At the HSE06 hybrid DFT level, trigonal RbS$_{2}$Y in P$\bar{3}$m1 shows a computed electronic band gap of 3.44 eV. Experiment gives RbS2Y (R-3m) a band gap of 4.04 eV (doped, band edge in photoluminescence excitation). At the HSE12s level, CaMg2PAs in P3m1 shows a computed electronic band gap of 1.99 eV.